Formula  Symmetry  Case  Method  Remark  Result  experiment
tetragonal Ni$_5$Pd  P4/mmm  -  PBEsol  -  net spin moment 0.57 μB/atom  -
monoclinic WCo$_4$Rh$_4$  Cm  +2% biaxial strain in the (100) plane  PBEsol  -  longest center-to-vertex distance in the Rh coordination polyhedron 2.727 Å; lattice strain perpendicular to the (100) planes -1.192 %  -
Y6Rh2Al5SnGe4  Amm2  -  SevenNet-l3i5 (machine-learned potential)  -  bulk elastic modulus 93 GPa  -
orthorhombic Rh$_5$Ag$_3$  Pmm2  on the lattice of Co5Ag3  AM05  -  calculated electronic band gap 0.00 eV  -
monoclinic GaFeTa$_2$O$_8$  Cm  -  r2SCAN  -  heat of formation -2.60 eV per atom  -
monoclinic CaFeOS  P2$_1$  on the lattice of CaFeOSe  r2SCAN  -  calculated electronic band gap 1.19 eV  unstrained CaFeOS (polar hexagonal layered, CaZnOS type, P63mc): band gap = 1.43 eV (powder, diffuse reflectance UV-visible spectroscopy)
hexagonal Zr$_6$CrAs$_2$  P-62m  at 15 GPa  r2SCAN  -  calculated electronic band gap 0.00 eV  -
monoclinic Sn$_3$Se$_5$Te  Cm  on the lattice of Mo3Se5Te  r2SCAN+D3(BJ)  -  DOS within ~0.2 eV of E$_F$ 0.425 states/eV per atom  -
monoclinic Cu$_3$AsSeS$_3$  Cm  -  PBEsol  -  DOS within ~0.4 eV of E$_F$ 0.319 states/eV per atom  -
trigonal ZrNbSe$_2$Te$_2$  P-3m1  -  r2SCAN  -  DOS within ~0.2 eV of E$_F$ 0.599 states/eV per atom  -
orthorhombic BaSrZr$_2$O$_6$  Pmma  Pmma order with 67% unlike pairs  r2SCAN  -  CBM effective mass 0.59 m0  -
tetragonal Pu$_2$Rh$_2$In  P4/mbm  -  r2SCAN  -  net spin moment 1.96 μB/atom  -
La2ScInO6  P21/c  at 9 GPa  PBEsol  doubtful  directionally averaged hole effective mass (harmonic mean) 1.296 m0  -
monoclinic Bi$_4$Te$_4$SeS  P2/m  -2.25% uniaxial strain along [010], other dimensions held  GW (G₀W₀@r2SCAN)  -  calculated lowest direct band-gap energy E$_{dir}$ 0.696 eV  -
cubic KBaP  F-43m  -  LDA  -  heat of formation -0.74 eV per atom  -
Cd3Hg3S2Te4  P3m1  -  PET-OMat-S (machine-learned potential)  -  G$_H$ 13.04 GPa; modulus of elasticity (Hill average) 35.06 GPa; elastic constant C$_{11}$ 54.90 GPa; elastic constant C$_{12}$ 31.07 GPa; elastic constant C$_{13}$ 25.25 GPa; elastic constant C$_{33}$ 65.83 GPa  -
triclinic C$_4$H$_{10}$N$_4$O$_2$  P-1  at 2 GPa  r2SCAN+D3(BJ)  doubtful: the cell may not be fully relaxed  directionally averaged hole effective mass (harmonic mean) 7.149 m0  -
monoclinic Cu$_2$SiSe$_3$  Cm  Cm order with 50% unlike pairs  PBEsol  doubtful: it relaxed to a cell whose proportions differ from the given one's by over 8%  heat of formation -0.19 eV per atom  -
Sr2GaTe4  P21/m  -  HSE06  -  DOS within ~0.4 eV of E$_F$ 0.049 states/eV per atom  -
tetragonal Ba$_2$ScTaO$_6$  P4/mmm  -  PBEsol  -  heat of formation -3.21 eV per atom  -
trigonal K$_2$CaMnV$_2$O$_8$  P-3m1  -  PBEsol  doubtful  directionally averaged hole effective mass (harmonic mean) 6.690 m0  -
trigonal manganese ditelluride  P-3m1  -  SCAN+rVV10  -  net spin moment 1.05 μB/atom  -
trigonal NiAgB$_2$Br$_8$  P-3m1  -  revTPSS  doubtful: the average over energy may be far from the value at the Fermi level itself, and can even change the other way  DOS within ~0.4 eV of E$_F$ 0.234 states/eV per atom  -
tetragonal BaLa$_2$CdS$_5$  I4/mcm  on the lattice of BaLa2ZnS5  r2SCAN  -  avg. NN distance r$_{NN}$ 2.668 Å; average distance from the Cd site to its 4 nearest neighbors 2.419 Å  -
rhombohedral Bi  R-3m  -1.5% uniaxial strain along [11-20]  PBEsol  -  E$_{strained}$ − E$_{unstrained}$ 1.305 meV per atom; σ$_{uniaxial}$ (tensile > 0) -0.763 GPa  -
rhombohedral SrLa$_2$PbO$_6$  R-3  -  MACE-MPA-0 (machine-learned potential)  -  heat of formation -2.69 eV per atom  -
tetragonal Ta$_2$Re  I4/mmm  -  HSE06  -  θ$_D$ from the mean sound velocity 371.9 K  -
tetragonal U$_2$Rh$_2$Sn  P4/mbm  +4.5% biaxial strain in the (001) plane, other dimensions held  PBEsol  -  avg. NN distance r$_{NN}$ 2.858 Å; minimum first-shell distance around U 2.806 Å; longest center-to-vertex distance in the U coordination polyhedron 2.961 Å  -
trigonal NbWCN  P3m1  at 12 GPa  LAK  -  V/N 10.7 Å3/atom  -
rhombohedral Sc$_2$Pd$_4$ZnIn  R-3m  -  PET-OMAD-S (machine-learned potential)  -  frequency of the lowest Γ-point optical mode (negative values denote imaginary frequencies) 61.43 cm-1  -
rhombohedral Hg$_4$SSe$_2$Te  R3m  -  Stillinger-Weber (force field)  -  frequency of the lowest Γ-point optical mode (negative values denote imaginary frequencies) 30.19 cm-1  -
Al3N2As  I-4m2  -  r2SCAN  -  DOS within ~0.2 eV of E$_F$ 0.047 states/eV per atom; G$_H$ 73.52 GPa; modulus of elasticity (Hill average) 188.2 GPa; elastic constant C$_{11}$ 267.4 GPa; elastic constant C$_{12}$ 65.77 GPa; elastic constant C$_{13}$ 119.8 GPa  -